Formula & Space group & System & Theory & Volume [Å³/atom] & observed \\
\hline
(NO)(PF$_6$) (nitrosyl hexafluorophosphate) & P2$_1$3 & - & r²SCAN+rVV10 & 12.1 & - \\
BaZrCl6 & R-3 & - & r²SCAN+rVV10 & 29.7 & - \\
DyYbMg$_4$Cd$_2$ & P-4m2 & - & DFT (r2SCAN) & 23.4 & - \\
ZrNbC$_2$ & P4/nmm & - & DFT (r2SCAN) & 12.1 & - \\
TaNiB & Pnma & - & DFT (r2SCAN) & 10.8 & - \\
Ba$_2$TiNbO$_6$ & Fm-3m & - & r²SCAN+rVV10 & 13.2 & - \\
NbMoCN & Pmm2 & - & DFT (PBEsol) & 10.4 & - \\
Cs$_2$LiCu$_5$Se$_6$ & P4$_2$/nnm & - & DFT (r2SCAN) & 23.2 & - \\
Mn$_3$Fe$_2$Ge$_3$ & P6$_3$/mcm & - & DFT (r2SCAN) & 13.7 & - \\
Tl$_2$CaSiO$_4$ & C222$_1$ & - & r²SCAN+rVV10 & 17.6 & - \\
γ-tricalcium orthophosphate & - & - & DFT (r2SCAN) & 11.4 & volume 11.42 Å³/atom (diffraction) \\
TiVTc$_2$ & Fm-3m & - & DFT (r2SCAN) & 14.1 & - \\
Cu$_8$ZnCoTa$_6$O$_{24}$ & R3 & - & r²SCAN+U & 10.8 & - \\
Ta$_3$CsTe$_3$ & P6$_3$/m & - & DFT (r2SCAN) & 32.2 & - \\
NiNb$_2$O$_6$ (nickel(II) niobate) & P4$_2$/n & - & r²SCAN+U & 11.4 & NiNb2O6 (Pbcn): volume 11.09 Å³/atom (diffraction) \\
Cu2GeO3 & Cm & no spin & hybrid DFT (HSE06) & 11.0 & - \\